crystal; symmetry; system; method; remark; result; measured
PtAu2InBi; P3m1; -; r²SCAN+rVV10; -; volume per atom 24.2 A^3/atom; -
Br4CdNa2; Cmmm, No. 65; -; PBEsol; doubtful; orientationally averaged effective hole mass (harmonic average) 1.868 mₑ; -
Co2Mg3Y2; Cmmm, No. 65; -; BEEF-vdW; -; E_form -0.13 eV/atom; -
LaSe4Sr3; Cmmm, No. 65; -; MS-B86bl; doubtful: it includes the strain energy of another functional's geometry; E_form -2.03 eV/atom; -
NiWSb2; P63/mmc; -; PBEsol; without LO-TO splitting; maximum zone-center phonon frequency (no LO-TO splitting) 228 cm-1; -
H4Hg2P2BrCl; Pmm2; -; r²SCAN+D3(BJ); doubtful; orientationally averaged effective hole mass (harmonic average) 0.804 mₑ; -
VCu3; P63/mmc; -; revTPSS; -; "DOS within ~0.2 eV of E_F 0.913 states/eV per atom; maximum atom-resolved spin moment 1.809 μB"; -
AsInSc2Y; P4/mmm, No. 123; -; SevenNet-0 (machine-learned potential); -; "elastic stiffness coefficient c44 3.83 GPa; Voigt-Reuss-Hill Poisson ratio ν_VRH 0.374"; -
Ga6AlN3As4; Imm2; -; PET-MAD-S 1.6 (machine-learned potential); -; E_form -0.28 eV/atom; -
rutile tin dioxide; P4_2/mnm, No. 136; -1.5% (100) biaxial strain; WC; -; "E_strain 3.550 meV per atom; mean biaxial stress (tension positive) -2.985 GPa"; -
CsCl-type CoSi; Pm-3m; no spin; rVV10; -; "DOS within ~0.4 eV of E_F 0.942 states/eV per atom; total energy with respect to the ferromagnetically initialised solution 25.46 meV per Co atom"; -
NbS7SeW3; P3m1, No. 156; ε_biax = +1.5% in the (0001) plane, all other strains zero; r²SCAN+D3(BJ); -; DOS within ~0.4 eV of E_F 0.204 states/eV per atom; -
C4Cr2NbTa; P2/m, No. 10; -; vdW-DF2; doubtful: it includes the strain energy of another functional's geometry; E_form -0.18 eV/atom; -
CuFSeSr; P4/nmm, No. 129; -; PBEsol; -; volume per atom 17.5 A^3/atom; volume 18.25 Å³/atom (diffraction)
As2FeRhSr; C2, No. 5; -; LDA; doubtful: it includes the strain energy of another functional's geometry; total energy with respect to the I-4m2-ordered phase -28.96 meV per atom; -
CoRhAs2; P21/m; -; r2SCAN; -; "unit-cell parameter a 5.473 Å; b 3.531 Å; unit cell dimension c 5.950 Å; D_calc 9.002 g/cc; ⟨d_NN⟩ 2.347 Å; ∠(a, c) of the conventional cell 90.23 °"; -
MoRu2Zn; Fm-3m, No. 225; -; SCAN; -; calculated energy band gap 0.00 eV; -
PbMg2O3; Immm; -; r2SCAN; -; volume per atom 12.4 A^3/atom; -
Nb2Sn3Ge; Fdd2; -; PET-MAD-S 1.6 (machine-learned potential); -; volume per atom 21.3 A^3/atom; -
HNaTe; P4/nmm, No. 129; -; LDA; -; volume per atom 23.4 A^3/atom; -
CoCuNi2Sn4; P3m1, No. 156; -; HSE06; -; DOS within ~0.2 eV of E_F 0.419 states/eV per atom; -
AsAuZn; P-43m, No. 215; -; HSE06; doubtful: it includes the strain energy of another functional's geometry; E_form 0.03 eV/atom; -
AgAl5BaNi; C2/m, No. 12; -; MACE-MPA-0 (machine-learned potential); -; volume per atom 19.7 A^3/atom; -
La2FeIr4Ga3; P-4m2; -; mBEEF; not the ground state; calculated energy band gap 0.00 eV; -